## ZrFeRhGa (F$\bar{4}$3m)
PBEsol results
volume: 14.3 Å³ per atom

## BaLiBiTe$_{3}$ (P2$_{1}$/m)
MACE-MPA-0 (machine-learned potential) results
volume: 35.6 Å³ per atom

## ordered Zn$_{0.5}$Hg$_{0.5}$S$_{0.25}$Te$_{0.75}$ (Cm)
Stillinger-Weber (force field) results
volume: 28.7 Å³ per atom

## CoCu$_{2}$ (P2/m)
MEAM (force field) results
volume: 11.7 Å³ per atom

## LiCu$_{2}$TaSe$_{3}$S (Cm)
PBEsol results
volume: 23.7 Å³ per atom

## KTlSe$_{2}$ (I4/mcm)
r2SCAN+D3(BJ)-ATM results
volume: 28.8 Å³ per atom

## SrNa$_{2}$S$_{2}$ (P$\bar{3}$m1)
SevenNet-0 (machine-learned potential) results
volume: 25.2 Å³ per atom

## Mg4In5Ga (P-1)
r2SCAN results
volume: 22.6 Å³ per atom

## L12 VPt$_{3}$
LDA results
volume: 14.2 Å³ per atom
measured: volume = 14.59 Å³/atom (diffraction)

## anticotunnite Li$_{2}$S
r2SCAN results
volume: 14.4 Å³ per atom
measured: Li2S (Fm-3m): volume = 15.62 Å³/atom (diffraction)

## Mg$_{3}$Se$_{2}$S (Cm)
SevenNet-0 (machine-learned potential) results
volume: 25.7 Å³ per atom

## PdTl$_{2}$Cl$_{6}$ (Fm$\bar{3}$m)
HSE06 results
volume: 27.7 Å³ per atom

## Cu$_{2}$GaAsSe$_{4}$ (I$\bar{4}$2m)
PBEsol results
volume: 22.6 Å³ per atom

## ZnHgV$_{2}$O$_{7}$ (C2)
PET-OMAD-S (machine-learned potential) results
volume: 13.1 Å³ per atom

## V$_{2}$Ru (Cmcm)
r2SCAN results
volume: 13.2 Å³ per atom

## Cu5Sb (C2/m)
r2SCAN results
volume: 13.4 Å³ per atom

## Rh$_{2}$Co$_{5}$ (R$\bar{3}$m)
SevenNet-l3i5 (machine-learned potential) results
volume: 11.9 Å³ per atom

## Cu$_{2}$ZnIn$_{2}$Se$_{4}$S (Cm)
MACE-MPA-0 (machine-learned potential) results
volume: 24.4 Å³ per atom

## InMnF$_{3}$ (Ama2)
r2SCAN+rVV10 results
remark: not the ground state; doubtful: it relaxed to a cell whose proportions differ from the given one's by over 8%
volume: 17.2 Å³ per atom

## Nb$_{5}$In$_{2}$ (C2/m)
PET-OMAD-S (machine-learned potential) results
volume: 18.5 Å³ per atom

## TaPt$_{2}$SSe$_{5}$ (Cm)
r2SCAN+D3(BJ) results
volume: 21.9 Å³ per atom

## Mg2Sc6O (Fm-3m)
MACE-MPA-0 (machine-learned potential) results
volume: 21.1 Å³ per atom

## Cd$_{5}$Hg$_{7}$S$_{10}$Se$_{2}$ (Pm)
r2SCAN results
volume: 26.4 Å³ per atom

## ordered FrNa$_{0.75}$Li$_{0.25}$Te (I$\bar{4}$2m)
HSE06 results
volume: 40.6 Å³ per atom